Calculated properties

Calculations on Ni2CuAg in F-43m, cubic with r2SCAN+rVV10 (remark: doubtful: it includes the strain energy of another functional's geometry) yield an energy of formation of 0.3 eV per atom. With PBE, we obtain for romarchite (SnO) (biaxially strained by +1.5% in the (001) plane) a calculated band gap of 0.3 eV. Experiment gives unstrained SnO (P4/nmm) a band gap of 0.7 eV. Calculations on KSrHfBiO6 in P42/mmc, tetragonal with SevenNet-0 (machine-learned potential) yield an energy of formation of -2.3 eV per atom. With PBE, we obtain for a 2D sheet of InGaS2 a mean distance to the nearest neighbour of 2.407 Å, a height between the outermost atoms of 4.981 Å, a lattice constant a of 3.757 Å, a lattice constant b of 6.540 Å and a mean distance from the S site to its 3 nearest neighbours of 2.460 Å. Calculations on Ga3NO3 in P63/m, hexagonal (biaxially strained by +1.2% in the (10-10) plane) with PET-MAD-S 1.6 (machine-learned potential) yield an energy relative to the unstrained cell of 2.469 meV/atom and a mean in-plane stress, positive in tension of 2.545 GPa. With PET-OMat-S (machine-learned potential), we obtain for HfNb7N8 in P2/m a shear modulus (Hill average) of 94.97 GPa and a Young's modulus (Hill average) of 255.8 GPa. Calculations on HfTiSnSiO8 in I-4m2, tetragonal with PBEsol (remark: doubtful) yield a mean electron mass of 2.17 electron masses. Calculations on NbSTe in P-3m1 with PBE yield a density of states within about 0.2 eV of the Fermi level of 0.608 states/eV per atom. Calculations on NbMo2WSe8 in Pmm2, orthorhombic (biaxially strained by -0.75% in the (010) plane) with LDA yield a density of states within about 0.4 eV of the Fermi level of 0.342 states/eV per atom. Calculations on Zn3SSe2 in P3m1, trigonal with HSE06@PBE yield a calculated smallest direct gap of 2.507 eV. Calculations on KLaHfZrO6 in F-43m, cubic with WC (remark: doubtful) yield a hole mass (harmonic mean over directions) of 1.351 m_e. With PBEsol, we obtain for B20 RuGe in P213 (-1% uniaxial strain along [110]) an energy relative to the unstrained cell of 1.150 meV/atom and a uniaxial stress, positive in tension of -2.492 GPa.